Formula & Symmetry & Case & Method & Remark & Result & measured \\
\hline
Na$_3$SiH$_7$ & P4/mbm, No. 127 & - & DFT (r2SCAN) & - & ρ$_{calc}$ 1.542 g/cc; mean nearest-neighbour (NN) spacing 1.881 Å; a-axis length 6.788 Å; length of lattice vector c 4.867 Å; avg. 1NN shell distance (Na site) 2.444 Å & - \\
Hf9Ni11 & I4/m & - & HISS & - & calculated bandgap 0.00 eV & - \\
NbMoMgC & P-3m1 & - & HSEsol & - & calculated bandgap 0.00 eV & - \\
TiWInC & P6$_3$mc, No. 186 & - & HSE03 & - & DOS near E$_F$ (about ±0.2 eV) 0.332 states/eV per atom & - \\
Ge2Si11C & Imm2 & +1.6% biaxial strain in the (100) plane & DFT (r2SCAN) & - & DOS near E$_F$ (about ±0.4 eV) 0.042 states/eV per atom; total energy per atom referenced to zero strain 6.592 meV atom⁻¹; mean in-plane stress (negative in compression) 3.459 GPa & - \\
A15 Cr$_3$Ir & - & external pressure of 15 GPa & rMS-RPBEl & - & calculated bandgap 0.00 eV & Cr3Ir (Pm-3n) at ambient pressure: band gap 0 eV (a metal, no gap) \\
Au$_3$PO$_4$ & I$\bar{4}$2m, No. 121 & - & DFT (r2SCAN) & - & ρ$_{calc}$ 9.697 g/cc; mean nearest-neighbour (NN) spacing 1.856 Å; a-axis length 4.793 Å; length of lattice vector c 10.22 Å; ⟨d⟩ from the Au site to its 4 NNs 2.380 Å & - \\
ReMo$_3$S$_2$Se$_4$Te$_2$ & P3m1, No. 156 & - & DFT (PBEsol) & - & DOS near E$_F$ (about ±0.4 eV) 0.238 states/eV per atom & - \\
CoNi$_{12}$Au$_3$ & P4/mmm, No. 123 & - & DFT (PBEsol) & - & formation enthalpy 0.07 eV atom⁻¹ & - \\
Li$_9$NS$_3$ & Pm$\bar{3}$m, No. 221 & - & hybrid DFT (HSE06) & - & energy at which optical absorption first reaches 10 per micrometre 5.121 eV; spectral reflectance at 589 nm 12.23 %; RI at 589 nm 2.075; extinction coefficient κ (λ = 589 nm) 0.000; RI at 193 nm 3.116; extinction coefficient κ (λ = 193 nm) 0.903 & - \\
TiGa$_7$ & Fm$\bar{3}$m, No. 225 & -1% (001) biaxial strain & PBEsol+DMFT & - & calculated bandgap 0.00 eV & - \\
1T-TaTe$_2$ & P$\bar{3}$m1, No. 164 & - & r2SCAN+rVV10 & - & ρ$_{calc}$ 8.752 g/cc; mean nearest-neighbour (NN) spacing 2.795 Å; a-axis length 3.707 Å; length of lattice vector c 6.952 Å; minimum pair distance r$_{min}$ around Ta sites 2.795 Å & TaTe2 (C2/m): density 9.4 g/cm³; TaTe2 (P-3m1): a = 3.7 Å (film, 1 layer, RHEED at room temperature) \\
InNbP$_2$O$_8$ & C2/m, No. 12 & - & hybrid DFT (HSE06) & - & ⟨d⟩ from the Nb site to its 6 NNs 1.948 Å & - \\
RbTlAu$_2$I$_4$ & I222, No. 23 & - & DFT (PBEsol) & - & volume 37.6 Å3/atom & - \\
V6N & P-31m & - & DFT (r2SCAN) & - & DOS near E$_F$ (about ±0.2 eV) 1.238 states/eV per atom & - \\
Cs$_2$LuScS$_4$ & R$\bar{3}$m, No. 166 & - & vdW-DF-cx & - & direction-averaged hole mass m$_h$ (harmonic mean) 0.540 m0 & - \\
ZrTi$_2$V$_6$ & C2/m, No. 12 & - & DFT (PBEsol) & - & ⟨d⟩ from the V site to its 14 NNs 2.846 Å & - \\
Ti$_2$Nb$_2$CN & P3m1, No. 156 & - & MS1 & - & formation enthalpy -0.84 eV atom⁻¹ & - \\
Sn$_5$GeSe$_6$ & C2/m, No. 12 & - & MACE-MPA-0 (machine-learned potential) & - & formation enthalpy -0.39 eV atom⁻¹ & - \\
Ni4In & Imma & - & DFT (r2SCAN) & - & volume 12.3 Å3/atom & - \\
C$_2$BrNO & P$\bar{1}$, No. 2 & at the lattice parameters of C$_2$ClNO & vdW-DF-C09 & doubtful & direction-averaged hole mass m$_h$ (harmonic mean) 3.285 m0 & - \\
RuNiCu & Imm2, No. 44 & external pressure of 5 GPa & DFT (r2SCAN) & - & volume 11.7 Å3/atom & - \\
Cs$_2$PtAs$_2$ & Cmcm, No. 63 & - & MACE-MPA-0 (machine-learned potential) & - & formation enthalpy -0.52 eV atom⁻¹ & - \\
Ga$_4$Al$_3$P$_4$As$_3$ & Imm2, No. 44 & - & TASK & - & effective mass of electrons 0.39 m0 & - \\
Pb2Cd4Se3Te3 & Cm & - & DFT (LDA) & - & calculated minimum direct band gap 0.845 eV & - \\
ordered Si$_{0.5}$Ge$_{0.5}$O$_2$ & Cmmm, No. 65 & - & DFT (r2SCAN) & - & direction-averaged hole mass m$_h$ (harmonic mean) 1.290 m0 & - \\
Cd$_3$STe$_2$ & Imm2, No. 44 & - & SOGGA & - & volume 30.4 Å3/atom & - \\
Sb$_3$AsS$_6$ & P2$_1$/m, No. 11 & - & r2SCAN+D3(BJ) & doubtful: it includes the strain energy of another functional's geometry & formation enthalpy -0.26 eV atom⁻¹ & - \\
Cd$_2$AuGaSe$_4$ & I$\bar{4}$2m, No. 121 & - & hybrid DFT (HSE06) & - & calculated bandgap 0.79 eV & - \\
AuTaS$_3$ & Cmcm, No. 63 & external pressure of 8 GPa & DFT (r2SCAN) & - & d$_{max}$ from S to its first coordination shell 2.705 Å; volume change -6.707 % & - \\
Ni$_2$PtAl$_3$ & P3m1, No. 156 & +0.5% (10$\bar{1}$0) biaxial strain & PET-MAD-S 1.6 (machine-learned potential) & - & volume 13.5 Å3/atom & - \\
AlAsSiS & P3m1, No. 156 & -0.5% (0001) biaxial strain & r2SCAN+D3(BJ) & - & volume 22.3 Å3/atom & - \\